DFT results

We ran PBE+D3(BJ) on zinc-blende GaP (+4.5% shear strain between [110] and [001]) and found that its conduction-band effective mass is 0.19 m₀. Experiment gives unstrained GaP (zincblende, F-43m) an electron mass of 0.35 m_e (X minimum).
We ran PBEsol on Ni2GeSi [Pmn21] (-2% biaxial strain in the (010) plane) and found that its unit cell dimension a is 3.290 Å, its unit cell dimension b is 5.386 Å, its c is 5.536 Å, its calculated density is 7.385 g/cm3, its mean NN distance is 2.295 Å and its shortest Ni nearest-neighbour distance is 2.250 Å.
We ran GFN1-xTB (tight binding) on rhombohedral ordered Si0.1Ge0.9 [R3m, #160] and found that its Hill-averaged shear modulus G_H is 34.10 GPa, its Hill Young's modulus E_H is 87.98 GPa, its C11 is 118.9 GPa, its C12 is 48.09 GPa, its C13 is 42.66 GPa and its C33 is 124.0 GPa.
We ran PET-OMAD-S (machine-learned potential) on an atomically thin sheet of SnO (+2% biaxial strain in its plane) (remark: without LO-TO splitting) and found that its maximum zone-center phonon frequency (no LO-TO splitting) is 449 cm-1.
When trigonal ZrSn3S4Se4 [P3m1, #156] is calculated with HSEsol, the calculated minimum vertical band gap is 1.535 eV.
We ran PBEsol on BaCu2As2 [I4/mmm] (at 20 GPa) and found that its unit cell dimension a is 4.136 Å, its c is 9.538 Å, its calculated density is 8.432 g/cm3, its mean NN distance is 2.527 Å and its Cu-site bond length averaged over the 4 nearest neighbours is 2.370 Å.
When tetragonal InSb2AlN4 [P-4m2, #115] is calculated with MACE-MPA-0 (machine-learned potential), the cell volume per atom is 16 Å³/atom.
When ZrTiGe2Si2 [C2] is calculated with r2SCAN, the unit cell dimension a is 5.053 Å, the unit cell dimension b is 8.665 Å, the c is 5.104 Å, the calculated density is 5.819 g/cm3, the mean NN distance is 2.638 Å and the conventional unit cell angle β is 119.6 °.
We ran PBEsol on ScNbO4 [P-4m2] and found that its formation energy from the elements is -3.1 eV per atom.
We ran PET-MAD-S 1.6 (machine-learned potential) on ferroelectric orthorhombic ZrO2 (-3% uniaxial strain along [010]) and found that its cell volume per atom is 11 Å³/atom. When unstrained ZrO2 (Pca21) is measured, the volume is 11.28 Å³/atom (diffraction).
When Cd2ZnTe3 [I-4m2] is calculated with PBE+D3(BJ), the directionally averaged hole effective mass (harmonic mean) is 0.164 m₀.
We ran r²SCAN+D4 on trigonal AlB3N4 [P3m1, #156] and found that its calculated energy band gap is 4.1 eV.
We ran SevenNet-l3i5 (machine-learned potential) on Pb2ZrNbO6 [P4/mmm] (+3% uniaxial strain along [110]) and found that its cell volume per atom is 15 Å³/atom.
We ran PBE on orthorhombic MgCdZn2O4 [Amm2, #38] (+1% uniaxial strain along [100]) and found that its longest center-to-vertex distance in the Zn coordination polyhedron is 2.074 Å and its mean strain normal to the load axis is -0.427 %.
When Fe3Se4 [C2/m] is calculated with PET-OMat-S (machine-learned potential), the cell volume per atom is 16 Å³/atom. Experiment gives it a volume of 17.70 Å³/atom (diffraction).
We ran PBE on orthorhombic Ni5AgSn2 [Amm2, #38] (at 5 GPa) and found that its average DOS within approximately ±0.2 eV of the Fermi level is 0.571 states/eV per atom.
We ran SevenNet-l3i5 (machine-learned potential) on orthorhombic Pb2ZrSnO6 [Pmm2, #25] and found that its formation energy from the elements is -1.9 eV per atom.
When orthorhombic CoSe [Cmcm, #63] (-1% biaxial strain in the (001) plane) is calculated with MACE-MPA-0 (machine-learned potential), the energy relative to the unstrained structure is 2.181 meV/atom and the direction-averaged in-plane stress σ_ip (positive for tension) is -2.317 GPa.
We ran r2SCAN on monoclinic PbCr4O9 [P2/c, #13] and found that its net magnetic moment μ is 0.7 μB/atom.
We ran PBEsol on tetragonal PtV [P4/mmm, #123] (on the lattice of PtMn) and found that its mean NN distance is 2.684 Å and its V-site bond length averaged over the 12 nearest neighbours is 2.704 Å.
We ran PBE on monoclinic Pt5PdGe2Si [Pm, #6] and found that its unit cell dimension a is 6.625 Å, its unit cell dimension b is 3.575 Å, its c is 6.675 Å, its calculated density is 14.96 g/cm3, its mean NN distance is 2.487 Å and its conventional unit cell angle β is 118.2 °.
We ran PET-MAD-S 1.6 (machine-learned potential) on Cd3ZnTe4 [Cm] and found that its cell volume per atom is 33 Å³/atom.
We ran PBEsol on NbSi4CGe4 [R3m] and found that its average DOS within approximately ±0.2 eV of the Fermi level is 0.442 states/eV per atom.
When hexagonal MgSiN2 [P-6m2, #187] is calculated with LDA, the average DOS within approximately ±0.2 eV of the Fermi level is 0.588 states/eV per atom and the average v_F is 2.111 10⁵ m/s.
We ran PBE on monoclinic ZnCdSn2O6 [Cm, #8] (-0.75% uniaxial strain along [001]) and found that its conduction-band effective mass is 0.21 m₀.
When 3R-WS2 [R3m, #160] (+1.6% uniaxial strain along [11-20]) is calculated with PBE+D3(BJ), the cell volume per atom is 18 Å³/atom. In the lab, unstrained WS2 (R3m) shows a volume of 17.74 Å³/atom (diffraction).
We ran rev-vdW-DF2 on triclinic ordered HfS0.5Se1.5 [P1, #1] (on the lattice of Pt2SSe3) and found that its average DOS within approximately ±0.2 eV of the Fermi level is 0.124 states/eV per atom.
We ran PBE on rhombohedral KSbN2O8 [R-3, #148] (+1.5% biaxial strain in the (0001) plane) and found that its (0001) out-of-plane strain is -1.537 %.
When orthorhombic In3PSb2 [Imm2, #44] is calculated with revPBE, the cell volume per atom is 33 Å³/atom.
We ran PET-OMat-S+D3(BJ) (machine-learned potential) on trigonal SiSSe [P3m1, #156] and found that its bulk elastic modulus is 51 GPa.
We ran SevenNet-l3i5 (machine-learned potential) on cubic CaRh2O4 [Fd-3m, #227] (+3% uniaxial strain along [111]) and found that its cell volume per atom is 13 Å³/atom. In experiments on unstrained CaRh2O4 (Pnma), the volume is 10.48 Å³/atom (diffraction).
We ran PBEsol on rhombohedral Ga2Al2AsSb3 [R3m, #160] (remark: without LO-TO splitting) and found that its maximum zone-center phonon frequency (no LO-TO splitting) is 330 cm-1.